DFT results

Measurements on Zn3In2S6 (P3m1) find a volume of 22.29 Å³/atom (diffraction). With DFT (r2SCAN), we obtain for Zn$_3$In$_2$S$_6$ (#156) a volume of 21.6 A^3/atom.